First-principles data

[r2SCAN+U] NaFeF3 (Cmcm): volumetric mass density = 3.85 g/cc, decomposition energy (negative if stable) = 5 meV per atom
[r2SCAN] LiCaVO4 (I-4): cell volume per atom = 12.2 Å^3/atom
[PBE] NaLaTe2 (R-3m): volumetric mass density = 4.92 g/cc, cohesive energy Ec = 3.95 eV/atom
[r2SCAN+U] CrV3O6 (P1): ΔEf = -2.48 eV/atom
[r2SCAN] Ti3Fe2Sb2 (R3m): ΔEf = -0.25 eV/atom
[r2SCAN+D4] CH4O2Se (P-1): cell volume per atom = 10.4 Å^3/atom
[r2SCAN] LiGaGe (F-43m): ΔEf = -0.28 eV/atom
[PBE] WC-type CrC: ΔEf = -0.03 eV/atom
[a test of r2SCAN+U's magnetic order (no splitting calculated)] NaPdCrF6 (P4_2nm): mean AM spin splitting at the HSE06 level = 0.000 eV
[HSE06] PbTeS3 (Pnma): calculated energy band gap = 0.96 eV
[r2SCAN+U] In4V3ReO14 (R-3m): cell volume per atom = 11.1 Å^3/atom
[r2SCAN] Mn2GeP (P-6m2): total magnetic moment per atom = 0.00 μB per atom
[r2SCAN] CsK2Na2 (I4/mmm): volumetric mass density = 1.20 g/cc, cohesive energy Ec = 0.87 eV/atom
[PBE] V5B4S4 (C2/m): cell volume per atom = 11.5 Å^3/atom
[r2SCAN] tetragonal Tl2Ba2CuO6: cell volume per atom = 16.0 Å^3/atom [lab value: Tl2Ba2CuO6 (Cmce): volume 15.87 Å³/atom (diffraction)]
[HSEsol] BaCu2In2Se5 (P222_1): cell volume per atom = 25.1 Å^3/atom